First-principles data

compound  symmetry  system  observed  theory  result
N6 Nb1 Ti5  P3̄m1, no. 164  +2.25% [11̄00] uniaxial strain  -  r²SCAN  cell length a 3.057 Å; lattice parameter c 14.78 Å; volumetric mass density 5.857 g/cm3; ⟨d_NN⟩ 2.125 Å; shortest Ti–neighbor distance in the first coordination shell 2.107 Å; longest Ti–X distance (X = first-shell neighbor) 2.156 Å
K3CoF5  I4/mcm  -  -  PBE+U  cell length a 7.256 Å; lattice parameter c 12.35 Å
Mo1 S2 Se2 W1  P6̄m2, no. 187  ε_biax = -1% in the (0001) plane  -  PBE+D3(BJ)  cell length a 3.179 Å; lattice parameter c 12.50 Å; volumetric mass density 7.619 g/cm3; ⟨d_NN⟩ 2.461 Å; shortest S–neighbor distance in the first coordination shell 2.413 Å; longest S–X distance (X = first-shell neighbor) 2.413 Å
Ba1 O6 Sr1 Zr2  P4/mmm, no. 123  -  -  GGA-PBEsol  cell length a 5.887 Å; lattice parameter c 4.161 Å; volumetric mass density 5.797 g/cm3; ⟨d_NN⟩ 2.252 Å; shortest Zr–neighbor distance in the first coordination shell 2.080 Å; longest Zr–X distance (X = first-shell neighbor) 2.082 Å
Ag1 Cd1 Ir1 Sn1  P2₁, no. 4  ε_biax = +0.8% in the (100) plane  -  GGA-PBE  cell length a 5.194 Å; unit-cell edge length b 5.421 Å; lattice parameter c 5.587 Å; volumetric mass density 11.33 g/cm3; ⟨d_NN⟩ 2.725 Å; shortest Ag–neighbor distance in the first coordination shell 2.742 Å
PdTa2S3Se3  -  sheet, +2.4% uniaxial strain in its plane, at right angles to a shortest lattice vector  -  GGA-PBE  cell length a 3.321 Å; unit-cell edge length b 19.14 Å; ⟨d_NN⟩ 2.471 Å; thickness between the outermost atoms 3.720 Å; shortest Se–neighbor distance in the first coordination shell 2.489 Å; longest Se–X distance (X = first-shell neighbor) 3.371 Å
TiCu  Amm2  -1% uniaxial strain along [100]  unstrained TiCu (amorphous): density 6.25 g/cm³  r²SCAN  cell length a 4.379 Å; unit-cell edge length b 2.760 Å; lattice parameter c 14.17 Å; volumetric mass density 6.483 g/cm3; ⟨d_NN⟩ 2.612 Å; shortest Cu–neighbor distance in the first coordination shell 2.521 Å
NaLaHfSnO6  I-4  -1.6% uniaxial strain along [110]  -  r²SCAN  cell length a 5.607 Å; lattice parameter c 8.216 Å; volumetric mass density 7.139 g/cm3; ⟨d_NN⟩ 2.141 Å; shortest La–neighbor distance in the first coordination shell 2.461 Å; longest La–X distance (X = first-shell neighbor) 2.462 Å
Hg2 Pb3 Te5  C2/m, no. 12  ε_biax = -2.4% in the (100) plane  -  GGA-PBEsol  cell length a 14.93 Å; unit-cell edge length b 4.349 Å; lattice parameter c 10.55 Å; volumetric mass density 9.157 g/cm3; ⟨d_NN⟩ 3.051 Å; shortest Pb–neighbor distance in the first coordination shell 3.144 Å
Al1 Ga1 In2 O6  Cm, no. 8  ε_biax = +0.5% in the (100) plane  -  GGA-PBE  cell length a 12.57 Å; unit-cell edge length b 3.254 Å; lattice parameter c 6.060 Å; volumetric mass density 5.720 g/cm3; ⟨d_NN⟩ 1.932 Å; shortest Ga–neighbor distance in the first coordination shell 1.939 Å
Cu1 In3 Ni1  P3m1, no. 156  -  -  GGA-PBEsol  cell length a 4.437 Å; lattice parameter c 5.270 Å; volumetric mass density 8.626 g/cm3; ⟨d_NN⟩ 2.624 Å; shortest Cu–neighbor distance in the first coordination shell 2.627 Å; longest Cu–X distance (X = first-shell neighbor) 2.956 Å
ScBAs2  Cm  +1.5% biaxial strain in the (001) plane  -  GGA-PBE  cell length a 15.64 Å; unit-cell edge length b 3.498 Å; lattice parameter c 8.192 Å; volumetric mass density 4.774 g/cm3; ⟨d_NN⟩ 2.249 Å; shortest Sc–neighbor distance in the first coordination shell 2.548 Å
Al2 Ga3 In1 P6  Cm, no. 8  ε_biax = +2.4% in the (100) plane  -  GGA-PBE  cell length a 20.37 Å; unit-cell edge length b 4.039 Å; lattice parameter c 6.996 Å; volumetric mass density 3.463 g/cm3; ⟨d_NN⟩ 2.406 Å; shortest Al–neighbor distance in the first coordination shell 2.378 Å
ditantalum pentoxide  Cmmm, no. 65  ε_biax = -2.4% in the (001) plane  unstrained Ta2O5 (phase not stated): density 8.2 g/cm³ (printed as specific gravity)  GGA-PBEsol  cell length a 3.753 Å; unit-cell edge length b 12.71 Å; lattice parameter c 3.876 Å; volumetric mass density 7.941 g/cm3; ⟨d_NN⟩ 1.905 Å; shortest Ta–neighbor distance in the first coordination shell 1.861 Å
Bi1 Ca2 O6 Ta1  P2₁/c, no. 14  under an applied pressure of 4 GPa  -  GGA-PBEsol  cell length a 8.527 Å; unit-cell edge length b 5.391 Å; lattice parameter c 5.784 Å; volumetric mass density 7.070 g/cm3; ⟨d_NN⟩ 2.088 Å; shortest Bi–neighbor distance in the first coordination shell 2.218 Å
MgAg4Cd2Sn  R-3m  -  -  GGA-PBE  cell length a 4.801 Å; lattice parameter c 24.04 Å; volumetric mass density 8.299 g/cm3; ⟨d_NN⟩ 2.896 Å
Hf2 O8 Sn1 Zr1  P1, no. 1  +0.8% [001] uniaxial strain  -  GGA-PBEsol  cell length a 5.087 Å; unit-cell edge length b 5.119 Å; lattice parameter c 5.407 Å; volumetric mass density 8.271 g/cm3; ⟨d_NN⟩ 2.040 Å; shortest Zr–neighbor distance in the first coordination shell 2.040 Å
ordered Sn₀.₅Ge₀.₂₅Si₀.₂₅  P4̄m2, no. 115  -  -  GGA-PBEsol  cell length a 4.283 Å; lattice parameter c 6.039 Å; volumetric mass density 5.070 g/cm3; ⟨d_NN⟩ 2.613 Å; shortest Sn–neighbor distance in the first coordination shell 2.605 Å; longest Sn–X distance (X = first-shell neighbor) 2.635 Å
Al5 In2  C2/m, no. 12  -  -  LDA  cell length a 8.943 Å; unit-cell edge length b 2.964 Å; lattice parameter c 9.968 Å; volumetric mass density 4.600 g/cm3; ⟨d_NN⟩ 2.778 Å; ∠(a, c) of the conventional cell 95.14 °
La1 Mg1 O3 Rb1  Imm2, no. 44  under an applied pressure of 2 GPa  -  GGA-PBEsol  cell length a 3.562 Å; unit-cell edge length b 4.062 Å; lattice parameter c 12.82 Å; volumetric mass density 5.314 g/cm3; ⟨d_NN⟩ 2.171 Å; mean bond length between the Mg site and its 4 nearest neighbours 2.048 Å
Ba2MnOF6  Cc  -  -  PBE+U  cell length a 11.46 Å; unit-cell edge length b 9.421 Å; lattice parameter c 7.047 Å; ∠(a, c) of the conventional cell 125.7 °
Ge2 Pd1 Pt1  Pmc2₁, no. 26  +3% [001] uniaxial strain  -  GGA-PBEsol  cell length a 3.583 Å; unit-cell edge length b 6.100 Å; lattice parameter c 5.900 Å; volumetric mass density 11.51 g/cm3; ⟨d_NN⟩ 2.502 Å; shortest Pt–neighbor distance in the first coordination shell 2.489 Å
Fe7 Ge4  P6̄m2, no. 187  ε_biax = -0.5% in the (112̄0) plane  -  GGA-PBE  cell length a 4.053 Å; lattice parameter c 9.895 Å; volumetric mass density 8.003 g/cm3; ⟨d_NN⟩ 2.383 Å; shortest Ge–neighbor distance in the first coordination shell 2.338 Å; longest Ge–X distance (X = first-shell neighbor) 2.686 Å
DyCoSi  Pnma  -  a = 6.866, b = 4.158, c = 7.086 Å (diffraction, on the paper's own axes)  GGA-PBE  cell length a 6.944 Å; unit-cell edge length b 4.209 Å; lattice parameter c 6.739 Å; volumetric mass density 8.414 g/cm3; ⟨d_NN⟩ 2.509 Å